Calculated properties

tetragonal Ni2PdPtMn2 (P4/mmm, No. 123), at 2 GPa / MGGAC / DOS within ~0.2 eV of E_F 0.492 states/eV per atom / DOS spin polarization near E_F -39.14 % / highest spin magnetic moment among all atomic sites 3.908 μ_B
Ga2AlN2P (P63mc), -4.5% uniaxial strain along [1-100] / LAK / DOS within ~0.4 eV of E_F 0.044 states/eV per atom
L10 FeNi (P4/mmm, No. 123) / DFT (LDA) (remark: doubtful: it includes the strain energy of another functional's geometry) / heat of formation 0.01 eV/atom
Na3NiO2 (P42/mnm), spins alternating (001) planes / WC / highest spin magnetic moment among all atomic sites 0.749 μ_B
orthorhombic CdMg5 (Amm2, No. 38), constrained to the Mg5In lattice / DFT-PBEsol / DOS within ~0.2 eV of E_F 0.376 states/eV per atom
hcp Pd (P63/mmc) / AM05 (remark: doubtful: it includes the strain energy of another functional's geometry) / E − E_bcc -22.65 meV/atom
orthorhombic CuFe2Zr3 (Cmmm, No. 65) / PET-OMat-S (machine-learned potential) / heat of formation -0.17 eV/atom
cubic SnPd7 (Fm-3m, No. 225) / PBEsol+DMFT / computed band gap 0.00 eV
tetragonal GaAu2Mg2 (P4/mbm, No. 127) / rev-vdW-DF2 (remark: doubtful: it includes the strain energy of another functional's geometry) / heat of formation -0.44 eV/atom
monoclinic LiRbTeBr4Cl2 (C2, No. 5), constrained to the CsLiTeBr4Cl2 lattice / MACE-MPA-0+D3(BJ) (machine-learned potential) / G_Hill 3.89 GPa / E_VRH 10.09 GPa / polycrystalline Poisson's ratio ν (Hill average) 0.296 / polycrystalline longitudinal sound velocity 2.071 km/s / v_t (polycrystal) 1.115 km/s / Debye temperature derived from elastic moduli 112.2 K
tetragonal CuAgTeO4 (I-4, No. 82) / DFT-PBEsol / reflectivity at 589 nm 15.14 % / index of refraction at 589 nm 1.823 / index of refraction at 193 nm 1.715 / imaginary part of the refractive index at 193 nm 1.049
trigonal TiZrHfSe6 (P312, No. 149), (0001) biaxial strain, ε_∥ = +1.5%, ε_⊥ = 0 / r2SCAN+D3(BJ) / computed band gap 0.41 eV
tetragonal IrFe5 (P4/mmm, No. 123) / DFT-PBEsol / DOS within ~0.2 eV of E_F 1.073 states/eV per atom / DOS spin polarization near E_F 11.59 % / highest spin magnetic moment among all atomic sites 2.264 μ_B / orbital moment m_orb of the most strongly magnetic element 0.047 μ_B
hexagonal Ga2PdPtSc2 (P-6m2, No. 187), constrained to the Ti2PtPdGa2 lattice / HSEsol / DOS within ~0.2 eV of E_F 0.270 states/eV per atom
rhombohedral Ag2KPCl6 (R3, No. 146) / BLYP+D3 / computed band gap 2.40 eV
rhombohedral GaTi6N (R-3, No. 148) / rSCAN / computed band gap 0.00 eV
orthorhombic Cu3Ta (Pmmn, No. 59) / DFT-HSE06 / DOS within ~0.4 eV of E_F 0.225 states/eV per atom
C3H12AlN (R3m) / r2SCAN+D3(BJ) / computed E_g^dir 6.010 eV
monoclinic Hf3ZrSi3Ge (Pm, No. 6) / DFT (LDA) / computed band gap 0.00 eV
tetragonal indium bismuthide (P4/mmm, No. 123) / BLYP / DOS within ~0.2 eV of E_F 0.587 states/eV per atom
tin monoxide, isolated sheet / DFT-HSE06 / computed band gap 3.98 eV
Cs2KCoC6N6 (Fm-3m) / rSCAN / heat of formation -0.25 eV/atom
TiBiO3 (Pm-3m) / DFT-r2SCAN / length of lattice vector a 3.943 angstrom / ρ 8.259 g/cm³ / avg. NN distance r_NN 2.135 angstrom
cubic Rh7Ir (Fm-3m, No. 225) / DFT-HSE06 / DOS within ~0.2 eV of E_F 0.887 states/eV per atom / G_Hill 186.4 GPa / E_VRH 465.3 GPa / elastic constant C11 505.1 GPa / elastic constant C12 208.8 GPa / elastic constant C44 217.4 GPa
CsRbK4Cl6 (C2/m) / DFT-PBEsol (remark: doubtful) / directionally averaged hole effective mass (harmonic mean) 1.866 m0
monoclinic molybdenum diarsenide (C2/m, No. 12) / DFT-PBEsol / atomic volume 16.6 Å³/atom; vs experimental value: MoAs2 (C2): volume = 16.77 Å³/atom (diffraction)
orthorhombic ZrHf3C3N (Amm2, No. 38) / DFT-HSE06 (remark: doubtful: it includes the strain energy of another functional's geometry) / heat of formation -1.35 eV/atom
orthorhombic Lu2Ba2O5 (Ima2, No. 46), +1.5% (100) biaxial strain / DFT-PBEsol / E_strain 3.420 meV/atom / mean in-plane normal stress in the tension-positive convention 2.265 GPa
orthorhombic SnCd4Se2Te3 (Imm2, No. 44), constrained to the Pb4SnSe2Te3 lattice / GAM / DOS within ~0.2 eV of E_F 0.145 states/eV per atom
CoP2O6 (P-31m) / optPBE-vdW (remark: not the ground state) / elastic constant C44 63.75 GPa / highest spin magnetic moment among all atomic sites 2.649 μ_B / polycrystalline Poisson's ratio ν (Hill average) 0.265 / polycrystalline longitudinal sound velocity 8.466 km/s / v_t (polycrystal) 4.789 km/s / Debye temperature derived from elastic moduli 764.8 K
cubic Co3As (Pm-3n, No. 223) / DFT-PBEsol / minimum optical phonon frequency ω_min at the Γ point (imaginary modes negative) -69.31 cm^-1
tetragonal AgBaAsS4 (I-4, No. 82) / SevenNet-0 (machine-learned potential) / elastic constant C11 43.05 GPa / elastic constant C12 22.53 GPa / elastic constant C13 18.49 GPa / elastic constant C33 17.73 GPa / elastic constant C44 -8.71 GPa